With DFT (PBEsol), we obtain for Cu₃SbSe₄ (space group I4̄2m) (+3% biaxial strain parallel to (001)) a lattice constant a of 5.801 Å, a lattice constant c of 10.73 Å, a density of 5.780 g/cm³, a mean distance to the nearest neighbour of 2.424 Å, a shortest distance from Se to its first shell of neighbours of 2.393 Å and a longest distance from Se to its first shell of neighbours of 2.642 Å. In experiments on unstrained Cu3SbSe4 (I-42m), a = 5.661, c = 11.28 Å and the density is 6 g/cm³ (298 K, pycnometric).
With DFT (PBE), we obtain for ordered Ga₀.₈Al₀.₂P (space group Imm2) (-1.5% biaxial strain parallel to (010)) a volume of 20.4 Å³/atom.
Calculations on Cd₃B₂Pb₃C₂ (space group P6̄m2) (pressurized to 16 GPa) with rVV10 yield a density of states within about 0.2 eV of the Fermi level of 0.325 states/eV per atom.
With DFT-LDA, we obtain for C15 ScAl₂ (+4.5% biaxial strain in (001), no Poisson relaxation) a calculated band gap of 0.00 eV. Experiment gives unstrained ScAl2 (C15 (Cu2Mg type), Fd-3m) a band gap of 0 eV (a metal, no gap).